Calculated properties

## CaY2Au2AgIn3 (space group Amm2)
HISS results
theoretical bandgap energy: 0.00 eV

## TaSn3S8 (space group P-3m1)
HSE03 results
theoretical bandgap energy: 0.00 eV

## orthorhombic Pd3S (space group Cmcm, #63), -3% uniaxial strain along [100]
DFT-HSE06 results
theoretical bandgap energy: 0.00 eV

## SrAlGe (space group P-6m2)
DFT-r2SCAN results
theoretical bandgap energy: 0.00 eV
experimental value: band gap = 0 eV (a metal, no gap)

## cubic ZrTl6 (space group Fm-3m, #225), on the lattice of ZrIn6
DFT-r2SCAN results
theoretical bandgap energy: 0.00 eV

## FeGe2 (space group P42/mnm)
DFT-PBEsol results
theoretical bandgap energy: 0.00 eV
experimental value: FeGe2 (I4/mcm): band gap = 0 eV (metallic, no gap)

## ε-dititanium nitride (space group P4_2/mnm, #136), +1.2% biaxial strain in the (110) plane
r2SCAN+rVV10 results
theoretical bandgap energy: 0.00 eV

## In4AsSb3 (space group I-42m), on the lattice of Ga4AsSb3
DFT-PBEsol results
theoretical bandgap energy: 0.50 eV

## TiSn3SSe7 (space group P3m1), +0.75% biaxial strain in the (0001) plane
r2SCAN+D3(BJ) results
theoretical bandgap energy: 0.38 eV

## tetragonal Ir3Pt2Al5 (space group P4/mmm, #123), -2% biaxial strain in the (001) plane
DFT-HSE06 results
theoretical bandgap energy: 0.00 eV

## rhombohedral CdPbCl6 (space group R-3, #148)
mBEEF results
theoretical bandgap energy: 1.33 eV

## HfSiO4 (space group F-43m), -2.4% uniaxial strain along [110]
evGW0@r2SCAN results
theoretical bandgap energy: 7.38 eV
experimental value: unstrained HfSiO4 (amorphous): band gap = 6.0 eV

## monoclinic InPd4BiSb2 (space group Cm, #8), Imm2 order
DFT-HSE06 results
theoretical bandgap energy: 0.00 eV

## Ba2BiTaO6 (space group Pmm2), -2% uniaxial strain along [010]
rSCAN results
theoretical bandgap energy: 2.19 eV
experimental value: Ba2BiTaO6 (R-3): band gap = 3.2 eV (film, 40 nm, optical absorption)

## monoclinic Cd6S2SeTe3 (space group Cm, #8), -1% biaxial strain in the (001) plane
evGW0@r2SCAN results
theoretical bandgap energy: 1.26 eV

## rhombohedral CdPb3S3Se (space group R3m, #160), on the lattice of MgPb3S3Se
rMS-RPBEl results
theoretical bandgap energy: 0.57 eV

## CO2 (space group Cmce), at 1 GPa
r2SCAN+rVV10 results
theoretical bandgap energy: 7.30 eV

## CaMgSi2P4 (space group I-4)
r2SCAN+D3(BJ) results
theoretical bandgap energy: 1.65 eV

## hexagonal chromium disilicide, +2% uniaxial strain along [11-20]
DFT-HSE06 results
theoretical bandgap energy: 1.37 eV
experimental value: unstrained CrSi2 (P6222): band gap = 0.3 eV (300 K)

## Cs2UO2Cl4 (space group C2/m), +1.5% biaxial strain in the (010) plane
DFT-HSE06 results
theoretical bandgap energy: 4.22 eV

## tetragonal MnCd2 (space group P4/mmm, #123), on the lattice of MnAl2
TM results
theoretical bandgap energy: 0.00 eV

## orthorhombic Mo3VS8 (space group Pmm2, #25)
HSE12s results
theoretical bandgap energy: 0.00 eV

## triclinic C18H10Cl2O2S2 (space group P-1, #2), at 1.5 GPa
DFT (LDA) results
theoretical bandgap energy: 1.15 eV
experimental value: C18H10Cl2O2S2 (P-1) at ambient pressure: optical gap = 2.08 eV (295 K, optical spectroscopy)

## trigonal ZrTi4Se10 (space group P-3m1, #164)
DFT (LDA) results
theoretical bandgap energy: 0.00 eV